Simulation summary

1. Mo<sub>3</sub>Mn<sub>20</sub>C<sub>6</sub> (space group Fm-3m, no. 225): PBE calculated band gap on the k-point mesh, which may exceed the true gap (0 if below 0.1 eV) 0.00 eV
2. Sr<sub>2</sub>AlNbO<sub>6</sub> (space group P4/mmm, no. 123): GW (G0W0 from PBE) calculated lowest direct band-gap energy E<sub>dir</sub> 2.902 eV
3. MgNbOs<sub>2</sub>C<sub>4</sub> (space group P4mm, no. 99): PBE formation energy from the elements 0.5 eV/atom
4. Mn3NiN (space group P4/mmm), +1% uniaxial strain along [110], other dimensions held: PBEsol (remark: doubtful) uniaxial tensile stress (negative in compression) 4.353 GPa
5. SiGe (space group P-6m2): Tersoff (force field) lowest optical phonon frequency at Γ (imaginary shown as negative) 125.5 cm^-1
6. Pt2SSe3 (space group P-1): PBE+D3(BJ) density of electronic states g(E) within roughly 0.4 eV on either side of the Fermi level 0.224 states/eV per atom, E − E(P21/m ordering) 1.161 meV per atom
7. ordered Hg<sub>0.5</sub>Zn<sub>0.5</sub>Te (space group R3m, no. 160): PET-MAD-S 1.6+D3(BJ) (machine-learned potential) volume per atom 31 Å^3/atom
8. La<sub>2</sub>NiS<sub>4</sub> (space group I4/mmm, no. 139), -1% [001] uniaxial strain: PBE avg. transverse strain ε<sub>T</sub> 0.240 %
9. Pt3Zn3GaSn (space group Amm2): PET-OMAD-S (machine-learned potential) lowest optical phonon frequency at Γ (imaginary shown as negative) 29.34 cm^-1
10. TiMo<sub>3</sub>CN<sub>3</sub> (space group P3m1, no. 156), -2.25% biaxial strain in (11-20), no Poisson relaxation: SevenNet-0 (machine-learned potential) elastic strain energy 25.56 meV per atom, half-trace of the in-plane stress tensor (compression negative) -18.45 GPa
11. InAlN2 (space group P3m1), on the lattice of GaAlN2: PBE0@PBE calculated lowest direct band-gap energy E<sub>dir</sub> 2.748 eV; vs measured: Al0.5In0.5N (alloy, wurtzite, P63mc): optical gap = 2.56 eV (film, sputtered on sapphire, degenerate n-type 10^20-10^21 cm-3, Burstein-Moss shifted)
12. TiMo7 (space group P2/m): PBE formation energy from the elements -0.1 eV/atom
13. ordered Zn<sub>0.5</sub>Cd<sub>0.5</sub>WO<sub>3</sub> (space group R3, no. 146), under 10 GPa: PBEsol volume per atom 11 Å^3/atom
14. ordered ZnSn<sub>0.5</sub>Si<sub>0.5</sub>O<sub>3</sub> (space group R3, no. 146): HSE06@PBE calculated bandgap energy 3.9 eV
15. ordered Ge<sub>0.2</sub>Si<sub>0.8</sub> (space group R3m, no. 160), (0001) plane strained biaxially by -0.75%: GFN1-xTB (tight binding) electron effective mass 0.35 m0
16. LaPd3B (space group Pm-3m): r2SCAN density of electronic states g(E) within roughly 0.2 eV on either side of the Fermi level 0.809 states/eV per atom
17. O3-NiO<sub>2</sub>: PBE+D3(BJ) unit cell dimension a 2.814 angstrom, cell length c 14.32 angstrom, density 4.600 g/cc, ⟨d<sub>NN</sub>⟩ 1.880 angstrom, shortest bond length from O to its first coordination sphere 1.880 angstrom, longest O bond length in the first coordination shell 1.880 angstrom
18. MgSnAs<sub>2</sub> (space group P3m1, no. 156): LDA formation energy from the elements -0.2 eV/atom
19. SiO2 (space group C2221), -3% biaxial strain in the (100) plane: r2SCAN elastic strain energy 9.380 meV per atom, half-trace of the in-plane stress tensor (compression negative) -3.055 GPa
20. GeSiO<sub>3</sub> (space group Pm-3m, no. 221): MACE-MPA-0 (machine-learned potential) formation energy from the elements -1.8 eV/atom
21. ordered Ge<sub>0.25</sub>Si<sub>0.75</sub>O<sub>2</sub> (space group C2/m, no. 12), -1% [001] uniaxial strain: rigid-ion Morse (force field) volume per atom 9 Å^3/atom
22. full-Heusler Ni<sub>2</sub>MnSn: PET-OMat-S (machine-learned potential) volume per atom 14 Å^3/atom; vs measured: volume = 13.91 Å³/atom (diffraction)
23. La<sub>2</sub>MnSiO<sub>6</sub> (space group P-1, no. 2): PW91 (remark: not the ground state) net magnetization 0.5 Bohr magnetons per atom
24. ordered Ge<sub>0.5</sub>Si<sub>0.5</sub>O<sub>2</sub> (space group P3, no. 143), P3 configuration, 50% heteroatomic pairs: PBEsol (remark: doubtful: it includes the strain energy of another functional's geometry) formation energy from the elements -2.2 eV/atom
25. Sr<sub>2</sub>MnAs<sub>2</sub> (space group Cmcm, no. 63): PBE unit cell dimension a 6.995 angstrom, b-axis length 14.41 angstrom, cell length c 5.094 angstrom
26. In<sub>2</sub>AlAs<sub>3</sub> (space group I-4m2, no. 119): rev-vdW-DF2 lowest optical phonon frequency at Γ (imaginary shown as negative) 46.28 cm^-1
27. Co<sub>2</sub>NiCu (space group I4/mmm, no. 139): LDA density of electronic states g(E) within roughly 0.2 eV on either side of the Fermi level 1.174 states/eV per atom, ⟨v<sub>F</sub>⟩ 2.673 10⁵ m/s, spin polarization near the Fermi level -72.74 %, maximum site-projected spin moment 1.655 μB
28. Sr2HfNbO6 (space group No. 123): LAK (remark: doubtful: it includes the strain energy of another functional's geometry) formation energy from the elements -3.4 eV/atom
29. BCT-ZnO: PBE volume per atom 13 Å^3/atom; vs measured: ZnO (P63mc): volume = 11.80 Å³/atom (diffraction)
30. AsSbSTe<sub>2</sub> (space group R3m, no. 160): HSE06@PBE (remark: doubtful: the step to a band edge, which was taken from another method's bands, may not hold here) calculated lowest direct band-gap energy E<sub>dir</sub> 0.390 eV
31. TiSnO<sub>4</sub> (space group P6<sub>3</sub>mc, no. 186): MACE-MPA-0+D3(BJ) (machine-learned potential) formation energy from the elements -2.2 eV/atom
32. HfSnSi<sub>2</sub>O<sub>8</sub> (space group I-4m2, no. 119), strained +3% in shear between [100] and [001]: PBE ε<sub>s</sub> 12